Computed values

DFT-PBE gives a (311) film of Al (about 11 Å thick) a density of states within about 0.2 eV of the Fermi energy of 0.425 states/eV per atom.
DFT-r2SCAN gives the (110) surface of TiTaAl2 (space group Pmmm) (4.6 Å film) a density of states within about 0.2 eV of the Fermi energy of 1.145 states/eV per atom.
DFT-r2SCAN predicts that a (001) film of PtNi2 (about 12 Å thick ({110} on the underlying cubic axes)) has a density of states within about 0.2 eV of the Fermi energy of 1.172 states/eV per atom, a DOS spin polarization near E_F of -72.52 % and a largest atomic spin magnetic moment of 1.074 Bohr magnetons.
DFT-PBEsol gives orthorhombic MoNbW (space group Fmm2) a density of states within about 0.2 eV of the Fermi energy of 0.504 states/eV per atom and a mean magnitude of the group velocity on the Fermi surface of 7.574 10⁵ m/s.
DFT-PBEsol predicts that monoclinic C2N3Zr5(100) (space group C2/m) (7.3 Å film) has a density of states within about 0.2 eV of the Fermi energy of 0.275 states/eV per atom.
DFT-r2SCAN gives bcc Ta a density of states within about 0.2 eV of the Fermi energy of 1.268 states/eV per atom and a mean magnitude of the group velocity on the Fermi surface of 6.104 10⁵ m/s.
DFT-PBEsol predicts that ullmannite-type NiSbSe(001) (9.0 Å film) has a density of states within about 0.2 eV of the Fermi energy of 0.446 states/eV per atom.
DFT-PBEsol gives cubic Cr(111) (space group Im-3m) (5.7 Å film) (remark: doubtful) a density of states within about 0.2 eV of the Fermi energy of 1.127 states/eV per atom.
DFT (LDA) gives MgZn2-type BaMg2(10-10) (11.2 Å film) a density of states within about 0.2 eV of the Fermi energy of 0.948 states/eV per atom.
DFT-PBE predicts that rhombohedral CoPd(10-10) (space group R-3m) (3.8 Å film) has a density of states within about 0.2 eV of the Fermi energy of 1.372 states/eV per atom, a DOS spin polarization near E_F of -78.43 % and a largest atomic spin magnetic moment of 2.112 Bohr magnetons.
DFT-PBE predicts that SbVO4 (space group I-4m2) (remark: not the ground state) has a density of states within about 0.2 eV of the Fermi energy of 0.328 states/eV per atom, a DOS spin polarization near E_F of 70.54 % and a largest atomic spin magnetic moment of 1.611 Bohr magnetons.
As measured, CoNi (alloy, Fm-3m) has an ordered moment of 1.8 μB (for Co, neutron diffuse scattering). DFT-r2SCAN gives cubic CoNi (space group Fd-3m) a density of states within about 0.2 eV of the Fermi energy of 0.943 states/eV per atom, a DOS spin polarization near E_F of -76.60 % and a largest atomic spin magnetic moment of 1.873 Bohr magnetons.
DFT-PBEsol gives monoclinic As2BaNi2(001) (space group C2/m) (11.9 Å film) a density of states within about 0.2 eV of the Fermi energy of 0.683 states/eV per atom.
DFT (LDA) gives a sheet of 1T-CrTe2 (2 layers) a density of states within about 0.2 eV of the Fermi energy of 0.665 states/eV per atom, a DOS spin polarization near E_F of 54.07 % and a largest atomic spin magnetic moment of 2.458 Bohr magnetons.
DFT-PBE predicts that the (100) surface of Ta4WC5 (space group I4/m) (7.1 Å film) has a density of states within about 0.2 eV of the Fermi energy of 0.345 states/eV per atom.
DFT-PBE predicts that tetragonal BNi2(101) (space group I4/mcm) (8.1 Å film) has a density of states within about 0.2 eV of the Fermi energy of 0.635 states/eV per atom.